* TaNb2AsO10 [Pm]: PBE V/N 16.4 Å³/atom
* monoclinic Ti4AlSiC2 [Pm], 10 GPa: PBE computed band gap E_g 0.00 eV
* tetragonal In2AlN3 [I-4m2]: r2SCAN computed minimum direct band gap 0.867 eV
* tetragonal MgZnO2 [I4_1/amd]: PBEsol (remark: without LO-TO splitting) highest-frequency Γ mode without LO–TO splitting 493 cm⁻¹
* monoclinic PbSi2Ge3 [Cm], +2.25% biaxial strain in (100), no Poisson relaxation: MACE-MPA-0 (machine-learned potential) strain energy per atom 8.482 meV/atom, avg. in-plane stress (+ = tension) 2.269 GPa
* CeScSi-type GdTiGe, under biaxial strain of -3% in the (001) plane: r2SCAN total magnetic moment per atom 2.98 μB/atom; vs measured: unstrained GdTiGe (I4/mmm): saturation moment per atom 2.333 μB (polycrystal, 10 K, saturation magnetisation)
* rhombohedral CrFeCl3Br3 [R3]: rev-vdW-DF2 (remark: doubtful) directionally averaged hole effective mass (harmonic mean) 3.027 m_0
* SnIn2Te4, sheet, on the lattice of SnSc2Te4: r2SCAN+SOC DOS near E_F (about ±0.2 eV) 0.244 states/eV per atom
* monoclinic Li4CdGeO4 [C2/m]: PBEsol E_form -1.40 eV per atom
* beta-tungsten diphosphide, under biaxial strain of +1% in the (100) plane: PBE maximum first-shell P–neighbour separation r_max 2.183 Å, strain along the (100) plane normal -0.629 %
* rhombohedral CoNiSi4 [R-3m], uniaxially strained by +1.5% along [11-20], zero transverse strain: optB88-vdW density of states at the Fermi level 0.213 states/eV per atom
* tetragonal Pb2SnS2Se [I4mm], uniaxial strain ε = +1.5% along [100]: PBE0 computed band gap E_g 0.00 eV
* hexagonal In2GaAlO6 [P-6m2], 4 GPa: GW (G0W0@PBEsol) computed band gap E_g 3.98 eV
* tetragonal CaMgV2P4 [P4/mmm]: MACE-MPA-0 (machine-learned potential) V/N 17.5 Å³/atom
* trigonal YSc2N3 [P-3m1], under biaxial strain of -0.5% in the (0001) plane: PBE computed band gap E_g 0.00 eV
* trigonal MgCdHg4O6 [P3m1]: PBEsol E_form -0.74 eV per atom